DFT results

Calculations on Cd$_2$ZnS$_2$Se (I$\bar{4}$m2) ((001) plane strained biaxially by +1%, remaining dimensions unchanged) with LDA (remark: without LO-TO splitting) yield a highest phonon wavenumber at q = 0 (without LO–TO splitting) of 300 cm⁻¹.

With PET-OMAD-S (machine-learned potential), we obtain for alpha-LiFeO2-type lithium indium oxide (uniaxial strain ε = -1% along [001]) (remark: without LO-TO splitting) a highest phonon wavenumber at q = 0 (without LO–TO splitting) of 551 cm⁻¹.

Calculations on TiWO$_5$ (I4mm) with PET-OMAD-S (machine-learned potential) (remark: without LO-TO splitting) yield a highest phonon wavenumber at q = 0 (without LO–TO splitting) of 1010 cm⁻¹.

Calculations on ordered Rb$_{0.5}$Li$_{0.5}$H (P4/mmm) with PET-OMAD-S (machine-learned potential) (remark: without LO-TO splitting) yield a highest phonon wavenumber at q = 0 (without LO–TO splitting) of 907 cm⁻¹.

With LDA, we obtain for rock-salt titanium mononitride (Fm$\bar{3}$m) (remark: without LO-TO splitting) a highest phonon wavenumber at q = 0 (without LO–TO splitting) of 554 cm⁻¹.

With r2SCAN, we obtain for wurtzite GaN (P63mc) (remark: without LO-TO splitting) a highest phonon wavenumber at q = 0 (without LO–TO splitting) of 697 cm⁻¹. Measurements on GaN (P63mc) find a highest zone-centre phonon of 692 cm⁻¹ (300 K, inelastic x-ray scattering).

With PBE, we obtain for Mg$_2$AsCl (R3m) (P = 2 GPa) (remark: without LO-TO splitting) a highest phonon wavenumber at q = 0 (without LO–TO splitting) of 334 cm⁻¹.

Calculations on MgCdSn2O4 (Pm) with MACE-MPA-0+D3(BJ) (machine-learned potential) (remark: without LO-TO splitting) yield a highest phonon wavenumber at q = 0 (without LO–TO splitting) of 564 cm⁻¹.

Calculations on cubic K2SiF6 (Fm-3m) (-1.5% uniaxial strain along [111]) with PBEsol (remark: without LO-TO splitting) yield a highest phonon wavenumber at q = 0 (without LO–TO splitting) of 718 cm⁻¹. When unstrained K2SiF6 (cubic, Fm-3m) is measured, the highest zone-centre phonon is 722 cm⁻¹ (powder, infrared and INS).

With PBEsol, we obtain for Sr$_2$OsH$_6$ (Fm$\bar{3}$m) (remark: without LO-TO splitting) a highest phonon wavenumber at q = 0 (without LO–TO splitting) of 1896 cm⁻¹.

With PBE+D3(BJ), we obtain for ZrPtS4 (P2/m) (remark: without LO-TO splitting) a highest phonon wavenumber at q = 0 (without LO–TO splitting) of 342 cm⁻¹.

Calculations on LaYS3 (P3m1) (+2.4% uniaxial strain along [0001]) with PBE (remark: without LO-TO splitting) yield a highest phonon wavenumber at q = 0 (without LO–TO splitting) of 281 cm⁻¹.

With RPBE, we obtain for MnRhNiGe (F-43m) (remark: without LO-TO splitting) a highest phonon wavenumber at q = 0 (without LO–TO splitting) of 227 cm⁻¹.

Calculations on ZrGeO4 (Pmmm) with rigid-ion Morse (force field) (remark: without LO-TO splitting) yield a highest phonon wavenumber at q = 0 (without LO–TO splitting) of 1043 cm⁻¹. Measurements on ZrGeO4 (I41/a) find a highest zone-centre phonon of 802 cm⁻¹ (powder, Raman spectroscopy).

Calculations on α-sodium azide (P = 1.5 GPa) with PBEsol (remark: without LO-TO splitting) yield a highest phonon wavenumber at q = 0 (without LO–TO splitting) of 2263 cm⁻¹.

With PBE+D3(BJ), we obtain for a 2D sheet of GeSSe (biaxial strain ε$_∥$ = +2%) (remark: without LO-TO splitting) a highest phonon wavenumber at q = 0 (without LO–TO splitting) of 356 cm⁻¹.